sodium iodide [No. 194]
functional: DFT (r2SCAN)
remark: without LO-TO splitting
highest phonon wavenumber at q = 0 (without LO–TO splitting): 137 1/cm
observed: NaI (Fm-3m): highest zone-centre phonon = 115 cm⁻¹ (film, far-infrared transmission)

Ge<sub>3</sub>Si [No. 115]
functional: r2SCANh
remark: without LO-TO splitting
highest phonon wavenumber at q = 0 (without LO–TO splitting): 410 1/cm

AlMoO<sub>6</sub>Y<sub>2</sub> [No. 14]
functional: r2SCAN+U
remark: without LO-TO splitting
highest phonon wavenumber at q = 0 (without LO–TO splitting): 702 1/cm

O<sub>6</sub>RbScTi<sub>2</sub> [No. 148]
functional: PBE0
remark: without LO-TO splitting
highest phonon wavenumber at q = 0 (without LO–TO splitting): 707 1/cm